{"compound": "PdFe3N", "space_group": "Pm-3m", "method": "DFT (PBEsol)", "volume [Å³/atom]": 11.0}
{"compound": "TiO2", "space_group": "P6222", "method": "DFT (r2SCAN)", "remark": "doubtful: it includes the strain energy of another functional's geometry", "formation energy [eV/atom]": -3.22, "experiment": "TiO2 (phase not stated): formation enthalpy -944.7 kJ/mol (298 K)"}
{"compound": "TiSiC2", "space_group": "P3m1", "system": "(0001) plane strained biaxially by -1%", "method": "DFT-LDA", "remark": "doubtful", "static dielectric constant": 20.0}
{"compound": "B2 MgAg", "space_group": "Pm-3m", "method": "optB88-vdW", "volume [Å³/atom]": 18.8, "experiment": "volume 17.64 Å³/atom (diffraction)"}
{"compound": "MgZn2", "space_group": "C2/c", "method": "DFT (PBE)", "volume [Å³/atom]": 17.0, "experiment": "MgZn2 (P63/mmc): volume 16.23 Å³/atom (diffraction)"}
{"compound": "In", "space_group": "I41/amd", "method": "PET-MAD-S 1.6 (machine-learned potential)", "volume [Å³/atom]": 26.9, "experiment": "In (I4/mmm): volume 26.02 Å³/atom (diffraction)"}
{"compound": "Li9P2N", "space_group": "R-3m", "system": "(10-10) plane strained biaxially by +1.5%", "method": "MACE-MPA-0+D3(BJ) (machine-learned potential)", "volume [Å³/atom]": 16.2}
{"compound": "PbCdSe2", "space_group": "P3m1", "method": "DFT (PBEsol)", "lowest optical phonon at the zone centre (negative if imaginary) [cm⁻¹]": 10.78}
{"compound": "ReMoS2Se2", "space_group": "Pm", "method": "DFT-LDA", "density of states within about 0.4 eV of the Fermi level [states/eV per atom]": 0.191}
{"compound": "SiTi", "space_group": "Fm-3m", "method": "DFT (PBEsol)", "remark": "without LO-TO splitting", "highest zone-center phonon frequency [cm-1]": 412}
{"compound": "NbBiO4", "space_group": "P-4m2", "method": "DFT (r2SCAN)", "hole mass (harmonic mean over directions) [m_e]": 0.693}
{"compound": "Hf2PbSiO8", "space_group": "P3m1", "method": "DFT (PBEsol)", "remark": "doubtful", "hole mass (harmonic mean over directions) [m_e]": 5.987}
{"compound": "cubic Si3N4", "system": "(110) plane strained biaxially by +0.8%", "method": "DFT (r2SCAN)", "density [g/cm³]": 3.978, "mean distance to the nearest neighbour [Å]": 1.810, "shortest distance from Si to its first shell of neighbours [Å]": 1.777, "longest distance from Si to its first shell of neighbours [Å]": 1.891, "strain normal to the (110) plane [%]": -0.228, "experiment": "unstrained Si3N4 (γ, Fd-3m): density 3.93 g/cm³ (structural data)"}
{"compound": "As2S3", "space_group": "C2/m", "method": "r2SCAN+D3(BJ)", "density [g/cm³]": 3.764, "mean distance to the nearest neighbour [Å]": 2.313, "lattice constant a [Å]": 13.38, "lattice constant b [Å]": 3.554, "lattice constant c [Å]": 9.175, "β of the conventional cell [°]": 95.82, "experiment": "As2S3 (phase not stated): density 3.45 g/cm³"}
{"compound": "Sn2Si3Ge5", "space_group": "R3m", "system": "+0.75% uniaxial strain along [0001]", "method": "DFT (PBE)", "volume [Å³/atom]": 25.2}
{"compound": "ScNaK2F6", "space_group": "P4/mmm", "system": "(110) plane strained biaxially by +1.6%, remaining dimensions unchanged", "method": "DFT-LDA", "remark": "doubtful", "mean electron effective mass [m_e]": 4.43}
{"compound": "fluorite-type LuH2", "method": "DFT (r2SCAN)", "remark": "without LO-TO splitting", "highest zone-center phonon frequency [cm-1]": 1217, "experiment": "highest zone-centre phonon 1200 cm⁻¹ (powder, Raman spectroscopy)"}
{"compound": "PbAg2PI", "space_group": "P3m1", "method": "rev-vdW-DF2", "remark": "without LO-TO splitting", "highest zone-center phonon frequency [cm-1]": 274}
{"compound": "ordered In0.5Al0.5As0.75P0.25", "space_group": "Pm", "method": "DFT (PBEsol)", "bulk modulus [GPa]": 66}
{"compound": "VTi3Si4", "space_group": "Pmmm", "method": "MACE-MPA-0 (machine-learned potential)", "remark": "without LO-TO splitting", "highest zone-center phonon frequency [cm-1]": 379}
{"compound": "B2 AlCo", "space_group": "Pm-3m", "method": "RPBE", "density of states within about 0.2 eV of the Fermi level [states/eV per atom]": 0.463, "mean Fermi velocity [10⁵ m/s]": 2.958}
{"compound": "rock-salt GaN", "space_group": "Fm-3m", "method": "DFT (PBE)", "calculated smallest direct gap [eV]": 2.341, "experiment": "GaN (wurtzite, P63mc): band gap 3.45 eV (298 K)"}
{"compound": "lithium niobite (NbLiO2)", "system": "(11-20) plane strained biaxially by +2%", "method": "AM05", "mean electron effective mass [m_e]": 1.35}
{"compound": "Al2GaSb3", "space_group": "P3m1", "method": "DFT (PBEsol)", "lattice constant a [Å]": 4.351, "lattice constant c [Å]": 10.64, "density [g/cm³]": 4.653, "mean distance to the nearest neighbour [Å]": 2.659, "shortest distance from Sb to its first shell of neighbours [Å]": 2.648, "longest distance from Sb to its first shell of neighbours [Å]": 2.672}